Computed values

crystal  space group  case  method  remark  result  observed
tetragonal MnFe4Ni5(110) surface  P4/m  t_film = 11.7 Å  r2SCAN  -  mean distance to the closest neighbouring atom 2.445 Å; height difference between the highest and lowest nuclei in the film 11.21 Å; minimum atomic pair distance r_min 2.394 Å  -
triclinic Ti2Mo8Ge3Si3  P1  neutral germanium-site vacancy (V_Ge) (next to 2 Ge and 8 Mo), 32 atoms per supercell  r2SCAN+SOC  -  DOS near EF (about ±0.4 eV) 0.534 states/eV per atom  -
monoclinic Ba2Zn2Se3S  Pm  -  DSH  -  calculated band gap 3.73 eV  -
Y2NiAl  P4/mmm  -  SevenNet-l3i5 (machine-learned potential)  -  volume per atom 21.5 Å³/atom  -
cubic Rh2CoAl(110) surface  Fm-3m  t_film = 4.2 Å  r2SCAN  -  DOS near EF (about ±0.2 eV) 0.650 states/eV per atom; DOS spin polarization near EF -52.27 %; maximum site-projected spin moment 2.275 μ_B  -
hexagonal LaCuGa(10-10) surface  P-62m  t_film = 18.2 Å  r2SCAN+SOC  doubtful: it includes the strain energy of another functional's geometry  E_surf 1.09 J/m2  -
cubic MnNiSn(110) surface  F-43m  t_film = 4.1 Å  r2SCAN+rVV10  doubtful  DOS spin polarization near EF -29.63 %  -
tetragonal Ti3Fe2Ga  P4/mmm  -  r2SCAN  -  DOS near EF (about ±0.2 eV) 0.542 states/eV per atom  -
A15 Nb3Si  Pm-3n  Ta substituting for Nb, 1 in 24  optB86b-vdW  -  DOS near EF (about ±0.4 eV) 1.086 states/eV per atom  -
K2H4CdCr2O10  P-1  -  PBEsol  -  Voigt–Reuss–Hill shear modulus 16.75 GPa; polycrystalline Young's modulus (Hill) 43.63 GPa; Poisson's ratio (Voigt–Reuss–Hill average) 0.303  -
Mo2C  I4/mcm  -  r2SCAN  -  formation energy per atom 0.19 eV atom⁻¹  Mo2C (phase not stated): formation enthalpy -10.9 kcal/mol, or -0.158 eV/atom (298 K)
ScZr4  C2/m  -  PBEsol  -  DOS near EF (about ±0.4 eV) 1.395 states/eV per atom  -
HfTaN2  P-3m1  (10-10) surface, 5.2 Å film  HSE12s  -  calculated band gap 0.00 eV  -
monoclinic ZrTe3  P21/m  bromine incorporated on the tellurium sublattice (Br_Te) (site 3 of 3), 1/24 substitution  HSE06+D3(BJ)  -  substitution energy -0.81 eV  -
trigonal Sc2ZrN3  P-3m1  -  PET-MAD-S 1.6 (machine-learned potential)  -  C44 168.4 GPa; Poisson's ratio (Voigt–Reuss–Hill average) 0.191; longitudinal sound speed in the polycrystalline material 8.932 km s⁻¹; polycrystalline transverse sound velocity 5.520 km s⁻¹; Debye temperature ΘD from the average sound velocity 801.6 K  -
trigonal NiCu2Zn3(10-10) surface  P-3m1  t_film = 7.1 Å  BEEF-vdW  -  WF 4.73 eV  -
hexagonal Co5Cu(11-20) surface  P-6m2  t_film = 4.9 Å  HSE06  -  calculated band gap 0.00 eV  -
VIr7  Fm-3m  -  vdW-DF  -  DOS near EF (about ±0.4 eV) 0.817 states/eV per atom  -
Sc2FeSi2  C2/m  -  HSE06  doubtful: it includes the strain energy of another functional's geometry  formation energy per atom -0.58 eV atom⁻¹  -
tetragonal Sr2SnO4  P42/ncm  -  AM05  -  calculated widest gap in the density of states around EF 2.896 eV; calculated occupied-unoccupied gap 2.896 eV  Sr2SnO4 (Cmce): optical gap 4.6 eV (roughly, at an unstated temperature, by optical absorption)
tetragonal Ti4Nb4Zn(100) surface  I4/mmm  t_film = 18.7 Å  r2SCAN  -  calculated band gap 0.00 eV  -
trigonal TaMo5  P-3m1  -  PBEsol  -  bulk modulus B 268 GPa  -
monoclinic Al4B2As3Sb3  Cm  tin incorporated on the antimony sublattice (Sn_Sb) (site 2 of 3), 1/9 substitution  PBEsol  doubtful: it relaxed to a cell whose proportions differ from the given one's by over 8%  substitution energy 0.61 eV  -
tetragonal Sr8Ca(001) surface  I4/mmm  t_film = 11.8 Å  r2SCAN  -  E_surf 0.38 J/m2  -